Computed values

crystal  space group  case  method  result  expt.
Cd1 Pd2 Pt5  I4/mmm, tetragonal  -  PBEsol  DOS within ~0.2 eV of EF 1.190 states/eV per atom  -
L10 NiPt  -  +1.2% biaxial strain in the (100) plane  r²SCAN-L  DOS within ~0.2 eV of EF 1.199 states/eV per atom; ⟨vF⟩ 3.590 10⁵ m/s; near-EF spin polarization -60.56 %; largest local spin magnetic moment μ_spin 0.792 μ_B; E_strain 4.210 meV atom⁻¹; average in-plane stress (tensile positive) 4.053 GPa  unstrained Ni0.5Pt0.5 (alloy, Fm-3m): ordered moment 0.28 μB (for Ni, magnetic diffuse neutron scattering)